Q: What does PET-MAD-S 1.6 (machine-learned potential) give for Sc2GaN3 (space group P63/mmc)?
A: The formation energy is -1.49 eV atom⁻¹.

Task: estimate the HSE06@PBE result for Sn2S3O12 (space group R-3) (-3% biaxial strain parallel to (0001), zero out-of-plane strain).
Answer: calculated E_g 4.37 eV

Task: estimate the PET-OMAD-S (machine-learned potential) result for TiTaC2 (space group C2/m) (under uniaxial strain of +0.75% in the [001] direction).
Answer: volume per atom 10.5 Å3/atom

Q: What does DFT-r2SCAN give for InBSb2 (space group R3m) (at p = 3 GPa)?
A: The D(E) averaged from about 0.2 eV below to about 0.2 eV above E_F is 0.164 states/eV per atom and the Fermi-surface average of v_F is 4.341 10⁵ m/s.

Task: estimate the PBE+U result for EuPtGe2 (space group Immm).
Answer: total magnetic moment per atom 1.76 Bohr magnetons per atom

Q: What does mBJ give for ScCu2GaO4 (space group P-3m1)?
A: The effective mass of electrons is 0.58 m₀.

Q: What does GW (G0W0 from PBE) give for beta-caesium chloride (under uniaxial strain of -1% in the [111] direction)?
A: The calculated E_g is 7.59 eV.
Experimentally, unstrained CsCl (Pm-3m) has a band gap of 8.1 eV.

Task: estimate the DFT-PBE result for ScYOsMg (space group F-43m).
Answer: D(E) averaged from about 0.2 eV below to about 0.2 eV above E_F 0.700 states/eV per atom and Fermi-surface average of v_F 3.861 10⁵ m/s

Task: estimate the PBE0 result for rubidium fluoroborate (RbBF4) (space group P4/mbm).
Answer: calculated minimum direct energy gap 9.029 eV

Q: What does PW91 give for a two-dimensional crystal of ordered InTe0.5Se0.5 (ε_biax = +2% in plane) (remark: without LO-TO splitting)?
A: The ω_max(Γ) is 195 cm-1.

Q: What does DFT-HSE06 give for a sheet of InSe (+1% biaxial strain in its plane)?
A: The conduction band minimum below the vacuum level is 4.39 eV.

Task: estimate the DFT-PBEsol result for caesium silver bismuth bromide double perovskite.
Answer: calculated E_g 1.10 eV
Measurements on it find a band gap of 2.19 eV (double perovskite, earlier high-pressure experiment).

Task: estimate the HSE06@PBE result for caesium dihydrogen arsenate (CsH2AsO4) (space group P21/m) (under uniaxial strain of +1% in the [100] direction).
Answer: calculated E_g 5.67 eV

Task: estimate the LDA (VWN) result for MgMnF4 (space group Cmmm) (under uniaxial strain of +3% in the [010] direction).
Answer: largest local magnetic moment (spin contribution) 4.411 μ_B

Q: What does TPSS give for BaCaTiZrO6 (space group F-43m) (on the lattice of SrCaTiZrO6)?
A: The effective mass of electrons is 0.60 m₀.

Task: estimate the DFT-PBEsol result for cubic perovskite barium zirconium oxide (under uniaxial strain of -1% in the [111] direction).
Answer: volume per atom 14.6 Å3/atom
When unstrained BaZrO3 (Pm-3m) is measured, the volume is 14.73 Å³/atom (diffraction).

Task: estimate the DFT-PBEsol result for ordered Ge1.5Si1.5N4 (space group Cc) (under +3% shear between [010] and [001]).
Answer: ⟨d_NN⟩ 1.769 Å, minimum first-shell distance around Si 1.737 Å and d_max from Si to its first coordination shell 1.789 Å

Task: estimate the WC result for lutetium orthoaluminate (LuAlO3) (space group R3c).
Answer: hole effective mass (harmonic mean over directions) 1.755 m₀

Q: What does DFT-r2SCAN give for Zn2SeTe (space group P3m1)?
A: The effective mass of electrons is 0.13 m₀.

Task: estimate the DFT-PBEsol result for Ag2MgGeS4 (space group Fmm2).
Answer: density 4.200 g/cm3 and ⟨d_NN⟩ 2.331 Å

Q: What does DFT-PBE give for CuFe (space group P-6m2) (-3% biaxial strain in the (10-10) plane, other dimensions held)?
A: The D(E) averaged from about 0.2 eV below to about 0.2 eV above E_F is 0.755 states/eV per atom, the Fermi-surface average of v_F is 3.850 10⁵ m/s, the DOS spin polarization near E_F is -32.07 %, the largest local magnetic moment (spin contribution) is 2.295 μ_B, the total energy per atom referenced to zero strain is 22.48 meV atom⁻¹ and the average in-plane normal stress (+ tensile, − compressive) is -11.04 GPa.
Measurements on unstrained Fe0.5Cu0.5 (alloy, Fm-3m) find an ordered moment of 2.35 μB (for Fe, low-temperature saturation magnetization).

Q: What does PBE+U give for ordered Eu2Ge0.5Si0.5S4 (space group Pmc21)?
A: The formation energy is -1.70 eV atom⁻¹.

Q: What does DFT-PBE give for a sheet of GaTe (+2% biaxial strain in its plane)?
A: The ionization potential is 5.22 eV.

Task: estimate the DFT-r2SCAN result for ordered In0.25Sc0.25Al0.5N (space group P-42m) (keeping the InGaAl2N4 lattice).
Answer: calculated minimum direct energy gap 3.446 eV